r2SCAN+U run on SrZnV(PO4)2 (No. 2) finished: formation energy = -2.7 eV/atom
DFT (PBEsol) run on Ta2Fe3Ge (P63/mmc) finished: largest spin polarisation along any direction of a current that phonons alone scatter = 0.00 %, size of the mean spin polarisation of a current that phonons alone scatter = 0.00 %, phonon-limited resistivity at 300 K along the best direction = 138.84 μΩ cm
DFT (r2SCAN) run on thortveitite-type Mg2As2O7 finished: bulk modulus = 116 GPa
DFT (r2SCAN) run on RbCaSb (rubidium calcium antimonide) (No. 129) finished: lattice thermal conductivity along a at 300 K by the Boltzmann equation in r2SCAN = 1.69 W/(m K), lattice thermal conductivity along b at 300 K by the Boltzmann equation in r2SCAN = 1.69 W/(m K), lattice thermal conductivity along c at 300 K by the Boltzmann equation in r2SCAN = 0.93 W/(m K), free path beyond which half of the heat is carried at 300 K by the Boltzmann equation in r2SCAN = 10.8 nm, mean lattice thermal conductivity with one isotope of each element at 300 K by the Boltzmann equation in r2SCAN = 1.46 W/(m K), share of the heat-carrying phonons' scattering that is by four-phonon collisions in r2SCAN at 300 K = 16.8 %
DFT (r2SCAN) run on ZrMn6Ga2Sn4 (P6/mmm) finished: density = 7.37 g/cm³, energy above competing phases = 13 meV/atom, cohesive energy = 3.56 eV/atom, states at Fermi level = 0.46 per eV per atom
hybrid DFT (HSE06) run on LaWN3 (lanthanum tungsten nitride) (No. 160) finished: computed least direct gap = 2.59 eV; vs experiment: LaWN3 (R3c): smallest direct gap = 2.2 eV (powder)
r2SCAN+rVV10 run on ordered BeSiAs1.5P0.5 (No. 5) finished: bulk modulus = 90 GPa
r2SCAN, harmonic run on BaZr(BO3)2 (R-3c) finished: lowest optical phonon at Γ (negative if imaginary) by r2SCAN = 57 cm⁻¹, highest phonon at Γ without the LO shift by r2SCAN = 1253 cm⁻¹, lowest phonon among the waves that double the cell (negative if imaginary) by r2SCAN = 30 cm⁻¹, most imaginary phonon (negative, or 0 if there is none) by r2SCAN = 0 cm⁻¹, top of the phonon spectrum by r2SCAN = 1402 cm⁻¹, mean phonon frequency by r2SCAN = 497 cm⁻¹
DFT (r2SCAN) run on HgBeTe2 (I-42d) finished: lattice thermal conductivity in its best direction at 300 K by the Boltzmann equation in r2SCAN = 1.71 W/(m K)
hybrid DFT (HSE06) run on ordered Ga1.5Al0.5O3 (No. 148) finished: computed band gap = 5.3 eV; vs experiment: Ga1.5Al0.5O3 (alloy, monoclinic beta, C2/m): band gap = 5.15 eV (film, XPS energy loss onset)
r2SCAN, of the electrons alone, at long wavelengths run on Li3BiS3 (R-3) finished: birefringence = 0.058, refractive index = 2.437
Boltzmann equation in r2SCAN run on Ba4In2O (barium indium oxide) (No. 141) finished: share of the lattice thermal conductivity that is tunnelling between modes at 300 K by the Boltzmann equation in r2SCAN = 22.90 %, mean width of the phonons, as a share of their frequency, at 300 K by the Boltzmann equation in r2SCAN = 5.84 %
HSE06, with r2SCAN's spin-orbit correction run on ordered AgGaTe0.5S1.5 (No. 5) finished: computed band gap in the photodiode = 1.94 eV
DFT (r2SCAN) run on Nb-Mo compound Nb3Mo (No. 225) finished: density = 9.00 g/cm³, energy above competing phases = 19 meV/atom, cohesive energy = 6.26 eV/atom, states at Fermi level = 1.08 per eV per atom
linear response in r2SCAN run on CaAgAs2 (calcium silver arsenide) (No. 62) finished: electron-phonon coupling λ = 0.60
r2SCAN with independent particles and HSE06's gap, where absorption reaches 1 per μm run on Te2Se (No. 186) (remark: by direct transitions alone, 0.14 eV above the indirect gap) finished: photon energy at which absorption reaches 1 per μm = 0.73 eV